Computed values

[SG4] BaGe₇P₁₂ (#148): elastic stiffness c13 = 16.67 GPa, elastic stiffness c33 = 87.58 GPa, elastic stiffness c44 = 28.74 GPa, Poisson's ratio from the Hill-averaged bulk and shear moduli = 0.190
[PBEsol] Pt₆Ge₃Si (#12), Ge_Pt⁰ (next to 3 Ge, 5 Pt and 2 Si), 30-atom supercell, referenced to the pure elements (remark: doubtful): formation enthalpy = 1.50 eV
[MS0] magnesium selenide (MgSe₂) (#12), (100) surface plane, 9.2 Å thick: VBM depth below vacuum = 5.50 eV
[HSE06] strontium manganese nitride (Sr₃MnN₃) (#176), (0001) surface plane, 7.8 Å thick (remark: doubtful): computed band gap E_g = 0.43 eV
[r²SCAN+SOC] In₂Al₂N₃P (#156), (112̄0) surface plane, 6.8 Å thick (remark: doubtful: it includes the strain energy of another functional's geometry): specific surface energy = 0.49 J/m2
[HISS] BaPdGa₆ intermetallic (#123), In_Pd, 1 in every 4 substituted: D(E) averaged from about 0.4 eV below to about 0.4 eV above E_F = 0.238 states/eV per atom
[r2SCAN] Ta₄Nb intermetallic (#87), (001) surface plane, 6.6 Å thick: vacuum work function = 3.79 eV
[r²SCAN+rVV10] Ta2Se5 (Pmmn) (remark: doubtful: it includes the strain energy of another functional's geometry): formation enthalpy = -0.53 eV/atom
[r2SCAN] La2Au4Ga3Sb (P-4m2): D(E) averaged from about 0.4 eV below to about 0.4 eV above E_F = 0.462 states/eV per atom
[HSEsol] cattierite (CoS₂): highest spin moment of any atom = 1.103 μB [measured: ordered moment = 0.85 μB (for Co, neutron diffraction)]
[HSE06] hafnium telluride (Hf₅Te₈) (#12), I_Te (site 1 of 3), 1 in every 16 substituted: D(E) averaged from about 0.4 eV below to about 0.4 eV above E_F = 0.370 states/eV per atom
[SevenNet-l3i5 (machine-learned potential)] RuAg6Pd2 (Immm): volume = 17.1 Å³ per atom
[HSE06] LaYBi intermetallic (#129): D(E) averaged from about 0.4 eV below to about 0.4 eV above E_F = 0.662 states/eV per atom, isotropic shear modulus μ (Hill approximation) = 34.52 GPa, Hill Young's modulus E_H = 85.75 GPa, elastic stiffness c11 = 89.23 GPa, elastic stiffness c12 = 48.28 GPa, elastic stiffness c13 = 24.50 GPa
[PBEsol] magnesium zinc oxide (MgZnO₂) (#141), (001) surface plane, 8.5 Å thick: computed band gap E_g = 1.35 eV [measured: Mg0.5Zn0.5O (alloy): band gap = 4.5 eV (film)]
[r2SCAN] beta-Si3N4 (P63/m), Se substituting for Si, 1 in 12: cell parameter a = 7.575 Å, cell parameter along the c axis = 2.951 Å, average distance from the dopant site to its 4 nearest neighbors = 1.961 Å, atomic volume change ΔΩ/Ω_0 = 2.654 %
[HSE06] MgHgZnSe3 (P3m1), Tl substituting for Hg, 1 in 4: computed E_LUMO − E_HOMO = 0.000 eV
[HSE06] titanium platinum silicide (Ti₃Pt₄Si₄) (#12), As_Si (next to 6 Pt and 3 Ti), 1 in every 12 substituted: energy of substitution = 1.47 eV
[HSE06] φ-AgIn₂, (100) surface plane, 10.2 Å thick: computed band gap E_g = 0.00 eV [measured: bulk AgIn2 (C16, I4/mcm): band gap = 0 eV (a metal, no gap)]
[LDA] VRh₃ intermetallic (#194), (0001) surface plane, 12.8 Å thick: computed band gap E_g = 0.00 eV
[PBEsol] W₂GeSi₃ (#11): min. optical phonon freq. at Γ (imag. as negative) = 133.0 cm-1
[r²SCAN+rVV10] Tl2ZrS3 (P21/m), neutral Zr vacancy, 24-atom cell: average nearest-neighbor outward relaxation at the defect site = 0.294 Å, largest host-atom relaxation distance = 0.849 Å
[PET-OMAD-S (machine-learned potential)] Sr₂Mg₂SiSn (#11): formation enthalpy = -0.51 eV/atom
[PBEsol] calcium iron nitride (Ca₆FeN₅) (#193), Nᵢ⁰, 24-atom supercell, referenced to the pure elements: formation enthalpy = -0.14 eV
[r2SCAN] CaLa₁₃Zr₂ intermetallic (#38), intermediate defect pair (remark: doubtful): pairwise interaction energy ΔE_int (positive = repulsive) = -0.030 eV
[HSE06] Bi₂OS₂ (#36): median ħω of optical transitions = 4.482 eV
[HISS] calcium zirconium oxide (Ca₂ZrO₄) (#55), (100) surface plane, 8.5 Å thick: VBM depth below vacuum = 7.15 eV
[PET-OMat-S (machine-learned potential)] manganese iron silicide (MnFeSi) (#156), Si_Fe⁰ (next to 2 Mn and 6 Si), 36-atom supercell, referenced to the pure elements (remark: not the ground state): formation enthalpy = 1.84 eV
[BEEF-vdW] AuSn3Sb2 (I4/mmm): D(E) averaged from about 0.4 eV below to about 0.4 eV above E_F = 0.464 states/eV per atom
[PBEsol] Ti₂Ta intermetallic, (101̄1) surface slab, thickness ≈ 9 Å, Hf substituted for the outermost Ti: average nearest-neighbour interatomic distance = 2.728 Å, separation of the outermost nuclei along the surface normal = 7.326 Å, substituent–host NN distance in the slab = 2.759 Å
[PET-OMat-S (machine-learned potential)] hafnium titanium vanadium nitride (Hf₂Ti₃VN₆) (#6), B_N (next to 2 Hf, 2 Ti and 2 V), 1 in every 12 substituted: energy of substitution = 2.02 eV
[HSE06] MnPt4Pd3 (C2/m), Cu substituting for Pd (next to 4 Mn and 8 Pt), 1 in 12: D(E) averaged from about 0.4 eV below to about 0.4 eV above E_F = 0.595 states/eV per atom, spin polarisation of the electronic states near the Fermi level = -25.94 %, net spin magnetisation per cell = 26.34 μB, highest spin moment of any atom = 4.282 μB
[MS-PBEl] HfZr₃Pd₂ intermetallic (#99), (110) surface plane, 4.7 Å thick: vacuum work function = 3.79 eV